{"formula": "Sc2GeSiO7", "sg": "Cm", "xc": "WC", "remark": "doubtful: it includes the strain energy of another functional's geometry", "formation energy [eV/atom]": -2.9}
{"formula": "wurtzite MgO", "sg": "P63mc, #186", "xc": "r2SCAN+D3(BJ)", "formation energy [eV/atom]": -2.9, "measured": "MgO (Fm-3m): formation enthalpy -601.7 kJ/mol (298 K, Kubaschewski thermochemical tables)"}
{"formula": "CaNdMn2O6", "sg": "Pmn21", "xc": "PBE+U", "formation energy [eV/atom]": -2.8}
{"formula": "MoWSi4", "sg": "P4/mmm, #123", "xc": "DFT-PBE", "formation energy [eV/atom]": -0.4}
{"formula": "MoWTe4", "sg": "P21/m, #11", "xc": "DFT-r2SCAN", "remark": "doubtful: it includes the strain energy of another functional's geometry", "formation energy [eV/atom]": -0.2}
{"formula": "Al4TeSe2S", "sg": "P3m1", "xc": "PBE+D3(BJ)", "formation energy [eV/atom]": -0.6}
{"formula": "MgKCsSe2", "sg": "P-4m2, #115", "xc": "DFT-PBEsol", "formation energy [eV/atom]": -0.8}
{"formula": "Nb2Co2MnO8", "sg": "C2/c, #15", "xc": "PBE+U", "formation energy [eV/atom]": -2.4}
{"formula": "VNiSi4", "sg": "R-3m", "xc": "DFT-PBE", "formation energy [eV/atom]": -0.2}
{"formula": "Zr2SrBaO6", "sg": "Cmmm, #65", "xc": "revPBE", "remark": "doubtful: it includes the strain energy of another functional's geometry", "formation energy [eV/atom]": -3.1}
{"formula": "GaIn3S4", "sg": "I-42m, #121", "xc": "DFT (LDA)", "formation energy [eV/atom]": -0.6}
{"formula": "FeMnB2", "sg": "Amm2", "xc": "SevenNet-0 (machine-learned potential)", "formation energy [eV/atom]": -0.4}
{"formula": "HgS", "sg": "P63mc, #186", "xc": "DFT-PBE", "formation energy [eV/atom]": -0.1, "measured": "HgS (P3121): formation enthalpy -58.2 kJ/mol (298 K, red form)"}
{"formula": "Ga2AlBN4", "sg": "Pm", "xc": "MS2", "remark": "doubtful: it includes the strain energy of another functional's geometry", "formation energy [eV/atom]": -0.8}
{"formula": "cubic Laves phase Pt2Sr", "xc": "PET-OMat-S (machine-learned potential)", "formation energy [eV/atom]": -0.9}
{"formula": "GaCa2LiO4", "sg": "P4/mmm, #123", "xc": "DFT-PBE", "formation energy [eV/atom]": -2.1}